{"formula": "hexagonal NbB2", "case": "shear strain of +2.25% between the [1-100] and [11-20] directions", "xc": "mBEEF", "calculated energy band gap [eV]": 0.00, "lab value": "unstrained NbB2 (P6/mmm): band gap = 0 eV (a metal, no gap)"}